Computed values

Crystal  Symmetry  System  Method  Remark  Result  observed
AgAu2TaSe4  #111  (101) slab  r2SCAN+rVV10  perhaps lowered by a distortion  surface energy 0.45 J/m²  -
MgS  P4/m  -  r2SCANh  -  volume 18.2 Å³ per atom  MgS (Fm-3m): volume = 17.61 Å³/atom (diffraction)
BaZn3S4  P2  -  r2SCAN  -  magnetic moment 0.00 μB per atom  -
ZrTi5N5  #1  -  r2SCAN  -  volume 10.8 Å³ per atom  -
indium sesquioxide  #33  -  r2SCAN+rVV10  -  bulk modulus 141 GPa  In2O3 (Ia-3): bulk modulus = 184 GPa (powder, synchrotron XRD in diamond anvil cell at room temperature)
ScNi3  #166  (01-18) slab  r2SCAN  -  surface energy 2.15 J/m²  -
magnesium fluorozirconate  #148  -  HSE06  -  calculated band gap 9.25 eV  -
Na15AuMo8O32  #12  -  HSE06  -  calculated band gap 3.47 eV  -
Be3SiPS2Br3  I212121  -  r2SCAN+rVV10  -  density 3.30 g/cm³; energy above competing phases 48 meV/atom; cohesive energy 3.99 eV/atom  -
metallic rhodium  #63  -  r2SCAN  -  mean surface energy of the equilibrium shape 2.39 J/m²; share of the equilibrium shape on its main form of face 16 %; flatness of the equilibrium shape 1.03; elongation of the equilibrium shape 1.01; sphericity of the equilibrium shape 0.96; formation energy of a 5 nm particle 0.336 eV per atom  -
Ru2HfSi  #225  (110) slab  r2SCAN  -  surface energy 2.40 J/m²  -
MgTiPt2  #225  -  PBEsol  -  density 12.46 g/cm³; energy above competing phases 59 meV/atom; states at Fermi level 0.69 per eV per atom  -
Cs4NaSnWO3F9  #156  -  HSE06  -  calculated band gap 4.49 eV  -
BaZrN2  #129  -  r2SCAN+rVV10  -  volume 18.1 Å³ per atom  -
Y2Mg3Pb3  #193  -  r2SCAN  -  magnetic moment 0.00 μB per atom  -
NaAlGeO4  #82  -  r2SCAN  -  calculated band gap 4.75 eV  -
TiW5Ge2  Pmma  -  r2SCAN  -  magnetic moment 0.00 μB per atom  -
OsIr2  #63  (001) slab  RPBE  on the first side of (001), nearest to Os  energy of N2's fragments side by side in RPBE 0.48 eV  -
Ba2VAs3  Pnma  -  r2SCAN  -  formation energy -1.04 eV per atom  -
A15 Zr3Hg  -  -  r2SCAN  -  density 9.04 g/cm³; energy above competing phases -70 meV/atom; cohesive energy 4.60 eV/atom; states at Fermi level 0.73 per eV per atom  -
Rb2Mg7Mo12O32  #166  -  a learned potential, on slabs that it relaxed and DFT didn't  -  mean surface energy of the equilibrium shape, from slabs that a learned potential relaxed and DFT didn't 0.78 J/m²; share of the equilibrium shape on its main form of face, from slabs that a learned potential relaxed and DFT didn't 64 %; flatness of the equilibrium shape, from slabs that a learned potential relaxed and DFT didn't 3.38; elongation of the equilibrium shape, from slabs that a learned potential relaxed and DFT didn't 1; sphericity of the equilibrium shape, from slabs that a learned potential relaxed and DFT didn't 0.71  -
YZrAs  #129  -  r2SCAN  -  shear modulus 56 GPa; Young's modulus 140 GPa  -
Ru2B3  #194  -  r2SCAN  -  volume 9.3 Å³ per atom  volume = 9.36 Å³/atom (diffraction)
LuNi2Al3  #191  (10-10) slab, spin polarization neglected  r2SCAN  -  surface energy 1.63 J/m²  -
BiP9  #11  -  HSE06  -  calculated band gap 2.01 eV  -
Cu2BeGeSe4  #82  -  the study of doping limits (r2SCAN, against HSE06's band edges)  -  p-type doping limit above the valence-band top 0.01 eV; n-type doping limit below the conduction-band bottom 0.59 eV  -
MnFeCoSi  #216  -  r2SCAN  -  magnetic moment 1.00 μB per atom  saturation moment per atom = 0.925 μB (quaternary Heusler, Y-type (LiMgPdSn))
SrMg2Br6  #162  -  r2SCAN  -  bulk modulus 31 GPa  -
Ni3HgIn2  #191  -  r2SCAN  -  formation energy -0.08 eV per atom  -
ScVRu2  P4/mmm  (100) surface  r2SCAN  -  work function 3.56 eV  -
ThMnNi4  #216  -  r2SCAN  -  density 10.13 g/cm³; energy above competing phases 34 meV/atom; cohesive energy 4.95 eV/atom; states at Fermi level 0.38 per eV per atom  -
Sr20Ge11  #38  (110) slab  r2SCAN  -  adsorption energy of whole CH4 in r2SCAN -0.15 eV  -